DFT results

B2 MgLi (Pm-3m) by r2SCAN+rVV10 → density of states within about 0.2 eV of the Fermi level 0.384 states/eV per atom, mean Fermi velocity 9.628 10⁵ m/s
ScTaBi2Cl2 (P2/m) by r2SCAN+rVV10 → computed band gap 0.00 eV
cubic perovskite barium titanate, +2% uniaxial strain along [111] by PBE → computed band gap 1.63 eV [experiment: unstrained BaTiO3 (Pm-3m): band gap = 3.41 eV (thermal gap from high-temperature equilibrium conductivity (above 600 C), conductivity minimum vs PO2)]
Mg$_8$S$_7$Se (P3m1, trigonal), +0.5% uniaxial strain along [1-100] by SevenNet-l3i5 (machine-learned potential) → volume 23.6 Å³ per atom
As (Im-3m), at 0.5 GPa by WC → volume 18.2 Å³ per atom [experiment: As (R-3m) at ambient pressure: volume = 21.53 Å³/atom (diffraction)]
Al$_8$Fe$_4$Gd (I4/mmm, tetragonal) by PBEsol → lattice constant a 8.637 Å, lattice constant c 4.965 Å, density 5.348 g/cm³, mean distance to the nearest neighbour 2.563 Å, shortest distance from Al to its first shell of neighbours 2.503 Å, longest distance from Al to its first shell of neighbours 3.158 Å [experiment: a = 8.75, c = 5.01 Å (ThMn12 type, X-ray diffraction)]
As$_8$Ga$_3$V$_3$ (P$\bar{6}$, hexagonal) by LDA (remark: doubtful) → energy of formation 0.13 eV per atom
orthorhombic-I ZrO2 (Pbca) by SevenNet-0 (machine-learned potential) → energy relative to the fluorite structure -57.07 meV/atom
Sc3C2Cl (P-3m1) by AM05 (remark: doubtful) → hole mass (harmonic mean over directions) 0.372 m_e
MoW$_3$ (Fm$\bar{3}$m, cubic), +2% biaxial strain in the (001) plane, other dimensions held by PBEsol → energy relative to the unstrained cell 25.04 meV/atom, mean in-plane stress, positive in tension 13.34 GPa
ordered ZnS0.25Se0.25Te0.5 (R3m, #160) by PBEsol → volume 24.3 Å³ per atom
In$_5$N$_6$Sc (P31m, trigonal) by LDA → volume 14.9 Å³ per atom
PtPdNi4 (R-3m) by RPBE → computed band gap 0.00 eV
IIn$_2$Sb, ultrathin sheet by RPBE → mean electron mass 0.09 electron masses
titanium orthosilicate (TiSiO$_4$) (F$\bar{4}$3m, cubic), +3.6% shear strain between [110] and [001] by HSE06 → computed smallest direct gap 5.879 eV
Li$_2$NbO$_6$Sb (R$\bar{3}$, rhombohedral), -1% uniaxial strain along [11-20] by PET-OMat-S (machine-learned potential) → volume 10.8 Å³ per atom
Ge$_3$O$_8$Sn (Pmmm, orthorhombic), -1.5% biaxial strain in the (001) plane by PBE → hole mass (harmonic mean over directions) 1.448 m_e, energy relative to the unstrained cell 9.171 meV/atom, mean in-plane stress, positive in tension -9.430 GPa
LiPd (P$\bar{6}$m2, hexagonal), -1.5% biaxial strain in the (10-10) plane by PET-OMAD-S (machine-learned potential) (remark: without LO-TO splitting) → top optical phonon 431 cm⁻¹
rhombohedral antimony, -1.5% biaxial strain in the (0001) plane, other dimensions held by PBEsol → mean distance to the nearest neighbour 2.913 Å, shortest distance from Sb to its first shell of neighbours 2.913 Å, longest distance from Sb to its first shell of neighbours 3.251 Å
CaF2-type nickel disilicide by LDA → density of states within about 0.2 eV of the Fermi level 0.293 states/eV per atom, mean Fermi velocity 6.700 10⁵ m/s, Drude plasma energy (mean over directions) 5.596 eV, resistivity times mean free path, ρλ (mean over directions) 12.71 10⁻¹⁶ Ω m² [experiment: plasma energy = 4.6 eV]
GeSi$_3$W$_2$ (Pm, monoclinic) by r2SCAN → shortest distance from Si to its first shell of neighbours 2.565 Å, longest distance from Si to its first shell of neighbours 2.700 Å
Mg$_4$N$_4$V (P$\bar{4}$3m, cubic), -2.4% biaxial strain in the (110) plane by PET-OMat-S (machine-learned potential) → energy relative to the unstrained cell 11.27 meV/atom, mean in-plane stress, positive in tension -6.233 GPa
Hf$_2$N$_4$TaTi (Cmmm, orthorhombic) by PET-OMat-S (machine-learned potential) → energy of formation -1.58 eV per atom
NbSbSe$_4$ (P$\bar{6}$m2, hexagonal) by LDA → volume 23.0 Å³ per atom
Cu3Ni3In2Sb2 (Pmm2) by PBEsol → energy of formation -0.05 eV per atom
zinc-blende PbTe (F-43m) by PET-OMAD-S (machine-learned potential) → volume 46.6 Å³ per atom [experiment: PbTe (Fm-3m): volume = 29.18 Å³/atom (diffraction)]
In4TeSeS2, sheet, -1% uniaxial strain in its plane, at right angles to a shortest lattice vector by PBEsol (remark: doubtful) → electron affinity 4.39 eV
Ti4CN (I-4m2) by PBEsol → density of states within about 0.2 eV of the Fermi level 0.522 states/eV per atom
Ga$_3$N$_8$V$_3$ (P$\bar{6}$, hexagonal) by PBE (remark: doubtful: it includes the strain energy of another functional's geometry) → energy of formation -0.49 eV per atom
CuF$_8$Na$_4$Pd (P$\bar{1}$, triclinic) by HSE06 → computed band gap 3.47 eV
C$_4$Nb$_3$Ta (Pmm2, orthorhombic) by PBEsol → density of states within about 0.4 eV of the Fermi level 0.226 states/eV per atom
MoSi$_6$W$_2$ (C222, orthorhombic), +2% biaxial strain in the (001) plane by PET-OMAD-S (machine-learned potential) (remark: without LO-TO splitting) → top optical phonon 414 cm⁻¹